First-principles data

With r2SCAN+D3(BJ), we obtain for ZrTi2S4Se2 in P3m1 a lowest optical phonon at the zone centre (negative if imaginary) of 26.04 cm⁻¹.
Calculations on GeBi2Te4 in R-3m (-1.5% [0001] uniaxial strain) with LDA yield a lowest optical phonon at the zone centre (negative if imaginary) of 34.93 cm⁻¹.
Calculations on YHBrI in P63mc (+1% uniaxial strain along [0001]) with HSE06+D3 yield a lowest optical phonon at the zone centre (negative if imaginary) of 10.42 cm⁻¹.
With SG4, we obtain for GaAl3P2Bi2 in R3m (+0.75% equibiaxial strain in (0001)) a lowest optical phonon at the zone centre (negative if imaginary) of 24.59 cm⁻¹.
Calculations on cesium indium tungsten oxide (CsInW2O8) in P-3m1 with r2SCAN yield a lowest optical phonon at the zone centre (negative if imaginary) of -36.15 cm⁻¹, a mean electronic relative permittivity of 2.695, a long-wavelength refractive index (mean over directions) of 1.642 and a birefringence (extraordinary less ordinary index) of -0.035.
Calculations on lead(IV) sulfide in Pnnm with PET-MAD-S 1.6 (machine-learned potential) yield a lowest optical phonon at the zone centre (negative if imaginary) of -41.67 cm⁻¹.
With PBEsol, we obtain for CuPt4 in I4/m a lowest optical phonon at the zone centre (negative if imaginary) of 103.6 cm⁻¹.
Calculations on Na3TeO3F3 in R3 with r2SCAN yield a lowest optical phonon at the zone centre (negative if imaginary) of 132.8 cm⁻¹.
Calculations on intermetallic Au3Ag2In in P-6m2 with PET-OMAD-S (machine-learned potential) yield a lowest optical phonon at the zone centre (negative if imaginary) of 25.02 cm⁻¹.
With PBEsol, we obtain for scandium indium boride (Sc3InB4) in Pmmm a lowest optical phonon at the zone centre (negative if imaginary) of 132.4 cm⁻¹, an electron-phonon coupling constant λ of 0.291 and an electrons' mean free path at 300 K of 8.854 nm.
With r2SCAN, we obtain for C40 chromium disilicide (-1.5% equibiaxial strain in (0001)) a lowest optical phonon at the zone centre (negative if imaginary) of 212.4 cm⁻¹, a mean lattice thermal conductivity at 300 K of 33.90 W/(m K), a lattice thermal conductivity across the c axis at 300 K of 32.67 W/(m K), a lattice thermal conductivity along the c axis at 300 K of 36.34 W/(m K) and a mean lattice thermal conductivity at 300 K with a single isotope of each element of 36.65 W/(m K). In the lab, unstrained CrSi2 (P6222) shows a thermal conductivity of 6.28 W/(m K), a thermal conductivity of 10.5 W/(m K) (single crystal, in the basal plane, 300 K, less the electrons' part) and a thermal conductivity of 14.5 W/(m K) (single crystal, along c, 300 K, less the electrons' part).
Calculations on dihafnium silicide in I4/mcm (-1% [110] uniaxial strain) with HSE06 yield a lowest optical phonon at the zone centre (negative if imaginary) of 101.9 cm⁻¹.
Calculations on LiNbO2 in P63/mmc (-2% uniaxial strain along [11-20]) with PBEsol yield a lowest optical phonon at the zone centre (negative if imaginary) of 69.46 cm⁻¹, a mean electronic relative permittivity of 8.483 and a long-wavelength refractive index (mean over directions) of 2.913.
With PBEsol, we obtain for Mn3MgSe3Te in P3m1 (remark: not the ground state) a lowest optical phonon at the zone centre (negative if imaginary) of 30.30 cm⁻¹.
With PBEsol, we obtain for β-SrGeP2O8 (+0.5% [010] uniaxial strain) a lowest optical phonon at the zone centre (negative if imaginary) of 38.08 cm⁻¹, a mean electronic relative permittivity of 3.019 and a long-wavelength refractive index (mean over directions) of 1.737.
Calculations on Au2PdCuIn2 in P-4m2 with PBEsol yield a lowest optical phonon at the zone centre (negative if imaginary) of 60.02 cm⁻¹.